Computed values

triclinic Sr8Ca8Y7BeRu8O48 in P1
functional: r2SCAN
remark: the magnetic order is undecided
net magnetic moment μ: 0.00 μB/atom

monoclinic YbSnCl4 in P2/m
functional: r2SCAN
bulk elastic modulus: 11 GPa

triclinic In2Ga13RhO24 in P-1
functional: r²SCANh
calculated E_gap: 2.51 eV

monoclinic Ba11As4Se5 in C2, neutral Se vacancy defect, selenium chemical potential at its upper limit
functional: r2SCAN
defect formation enthalpy ΔHf: 4.95 eV

In14Ga13Sb2P27 in R3
functional: r²SCANh
calculated E_gap: 1.09 eV

monoclinic B7O2N5F2 in P2_1/m
functional: DD-r²SCANH
lowest direct band-to-band transition energy minus band gap in DD-r2SCANH: 0.02 eV

Al5Ti3O13 in P-1, (001) surface
functional: r2SCAN
r²SCAN adsorption energy E_ads of molecularly adsorbed CH4: -0.11 eV

cubic TiPd6Ge in Fm-3m
functional: r2SCAN
shear modulus: 77 GPa
tensile modulus: 203 GPa

orthorhombic RbW2O6(010) surface in Cmmm
functional: r2SCAN
E_vac − EF: 0.93 eV

orthorhombic SmTa3O9 in Pmc2_1
functional: r2SCAN
E_f: -3.29 eV atom⁻¹

monoclinic Hf2Zr3TaC3N3 in P2/m
functional: r2SCAN
E_f: -1.46 eV atom⁻¹

tetragonal Cu6SnWS8(110) surface in P-4m2
functional: r2SCAN
surface energy per unit area: 0.36 J/m²

hexagonal Li2Hf3N4 in P6_3mc
functional: r2SCAN
bulk elastic modulus: 182 GPa

BiIn2O3F3 in Pbcm
functional: r²SCAN+rVV10
shear modulus: 34 GPa
tensile modulus: 91 GPa

YbAl3 in P63/mmc
functional: r2SCAN
shear modulus: 45 GPa
tensile modulus: 110 GPa
observed: YbAl3 (Pm-3m): shear modulus 73.6 GPa (polycrystal, 295 K, resonant ultrasound spectroscopy), Young's modulus 174 GPa (polycrystal, pulsed electric current sintered, resonant ultrasound spectroscopy)

rhombohedral Th3Sc3Zr4Pt7Au3Pb7Sn3 in R3m
functional: HSE06 with spin-orbit coupling
calculated E_gap: 0.13 eV

tetragonal LuCuThS4 in P4_122, neutral S vacancy defect
functional: r2SCAN
vacancy-induced change in total magnetic moment: 0.98 μ_B

Mn2FeRu5 in P4/mmm
functional: r2SCAN
average volume per atom: 13.4 Å^3/atom

rhombohedral AcMo6Se8 in R-3
functional: r2SCAN
bulk elastic modulus: 72 GPa

monoclinic AgIrS2 in P2_1/m
functional: r²SCANh
net magnetic moment μ: 0.00 μB/atom

hexagonal Ir3PtSb4 in P6_3/mmc
functional: r2SCAN
average volume per atom: 19.9 Å^3/atom

tetragonal ordered In0.8Al0.2As(120) surface in I-4
functional: r2SCAN
surface energy per unit area: 0.63 J/m²

monoclinic Ni10Co5O16 in C2
functional: r²SCAN+U
shear modulus: 72 GPa
tensile modulus: 193 GPa

orthorhombic BaLuCdPSe2 in Cmcm
functional: r2SCAN
r2SCAN electronic dielectric constant: 7.27